Simulation summary

Q: What does CHGNet 0.3.0 (machine-learned potential) give for rocksalt hafnium nitride [Fm-3m, no. 225] (pressurized to 10 GPa)?
A: The Hill shear modulus is 50.21 GPa, the Hill-averaged Young's modulus is 141.4 GPa, the stiffness matrix element C11 is 376.0 GPa, the stiffness matrix element C12 is 199.3 GPa, the stiffness matrix element C44 is 33.74 GPa and the ν_VRH is 0.409.
Experiment gives HfN (Fm-3m) at ambient pressure a Young's modulus of 420 GPa (ceramic, 298 K, stoichiometric, porosity unknown), a C12 of 119 GPa (295 K, neutron scattering) and a C44 of 150 GPa (295 K, neutron scattering). Experiment gives HfN (cubic, Fm-3m) at ambient pressure a Poisson's ratio of 0.25. Experiment gives HfN (rock salt, Fm-3m) at ambient pressure a shear modulus of 174 GPa and a C11 of 679 GPa.

Q: What does r2SCAN meta-GGA give for Al2TaNbO8 [Pnc2, no. 30] ((100) biaxial strain, ε = +1.5%)?
A: The d_max from Al to its first coordination shell is 1.958 Å and the ε⊥ (normal to the (100) plane) is -1.260 %.

Task: estimate the DFT (PBE) result for a two-dimensional (2D) nanosheet of HfZrTaS6.
Answer: calculated E_gap 0.00 eV

Q: What does r2SCAN meta-GGA give for BaAg2Se2 [I4/mmm, no. 139] ((001) biaxial strain, ε = +2%) (remark: without LO-TO splitting)?
A: The maximum zone-center phonon frequency (no LO-TO splitting) is 162 cm-1.

Task: estimate the PBE+D3(BJ) result for BiVSe4 [P-6m2, no. 187] ((0001) biaxial strain, ε = +0.5%).
Answer: magnetic moment 0.17 μ_B/atom

Q: What does DFT-LDA give for HfVS4 [P-3m1, no. 164]?
A: The mean density of states in a window of roughly ±0.4 eV centred on EF is 0.455 states/eV per atom, the spin polarization ratio near the Fermi energy is 48.53 % and the largest atomic spin magnetic moment is 0.943 μB.

Q: What does DFT (PBEsol) give for Ru2Si [Pnma, no. 62] ((100) biaxial strain, ε = +2%)?
A: The mean density of states in a window of roughly ±0.4 eV centred on EF is 0.818 states/eV per atom, the strain energy per atom is 15.88 meV/atom and the average in-plane stress (σxx + σyy)/2 (tensile > 0) is 9.543 GPa.

Q: What does PBEsol0 give for MgCdSe2 [P3m1, no. 156] (in the MgZnSe2 lattice)?
A: The calculated minimum vertical band gap is 3.128 eV.

Task: estimate the r2SCAN meta-GGA result for MgHg3O4 [P3m1, no. 156].
Answer: mean atomic volume 15.9 Å^3/atom

Q: What does r2SCAN meta-GGA give for CoNiCu [Imm2]?
A: The magnetic moment is 0.85 μ_B/atom.

Q: What does DFT (PBE) give for Sn5SbAs6 [Cm, no. 8] ((100) biaxial strain, ε = -1%)?
A: The mean density of states in a window of roughly ±0.4 eV centred on EF is 0.397 states/eV per atom, the strain energy per atom is 1.058 meV/atom and the average in-plane stress (σxx + σyy)/2 (tensile > 0) is -0.632 GPa.

Task: estimate the DFT (PBEsol) result for Ruddlesden-Popper La2CoO4 [I4/mmm, no. 139] (remark: doubtful: it includes the strain energy of another functional's geometry).
Answer: E_form -2.68 eV per atom

Task: estimate the DFT-LDA result for TaVSe5 [Pm, no. 6] ((001) biaxial strain, ε = +2%) (remark: doubtful: the gap is so narrow that the bands may be inverted).
Answer: harmonic mean of the directional hole effective masses 1.468 m₀

Q: What does r2SCAN meta-GGA give for ScGe2TaO6 [Fm-3m, no. 225] (pressurized to 4.5 GPa) (remark: doubtful)?
A: The harmonic mean of the directional hole effective masses is 1.555 m₀.

Q: What does r2SCAN+SOC give for technetium trioxide [Pm-3m, no. 221]?
A: The bulk elastic modulus is 236 GPa.

Q: What does rev-vdW-DF2 give for PtSiCSn [R3m]?
A: The mean density of states in a window of roughly ±0.2 eV centred on EF is 0.314 states/eV per atom.

Task: estimate the DFT (PBE) result for In2CO [R3m, no. 160].
Answer: mean atomic volume 17.1 Å^3/atom

Task: estimate the vdW-DF-cx result for Hg5Zn3SSe7 [R3m, no. 160].
Answer: E_form -0.36 eV per atom

Task: estimate the DFT (PBEsol) result for InGaY2N4 [Pm, no. 6].
Answer: mean atomic volume 15.5 Å^3/atom

Task: estimate the r2SCAN meta-GGA result for filled skutterudite LaFe4Sb12.
Answer: calculated E_gap 0.00 eV
In the lab, it shows a band gap of 0 eV (a metal, no gap).

Q: What does DFT (PBEsol) give for CoFe3B4 [Pm, no. 6] ((010) biaxial strain, ε = -3.6%)?
A: The mean density of states in a window of roughly ±0.2 eV centred on EF is 0.778 states/eV per atom, the spin polarization ratio near the Fermi energy is -74.16 % and the largest atomic spin magnetic moment is 0.991 μB.

Task: estimate the CHGNet 0.3.0 (machine-learned potential) result for chalcopyrite magnesium silicon nitride (remark: without LO-TO splitting).
Answer: maximum zone-center phonon frequency (no LO-TO splitting) 747 cm-1
Experimentally, MgSiN2 (wurtzite-derived orthorhombic, Pna21) has a highest zone-centre phonon of 1026 cm⁻¹ (powder, Raman).

Q: What does DFT (PBE) give for Cr4Pd2B [Fd-3m, no. 227]?
A: The magnetic moment is 0.33 μ_B/atom.

Task: estimate the DFT-LDA result for PbZn2I6 [R3m].
Answer: mean atomic volume 32.2 Å^3/atom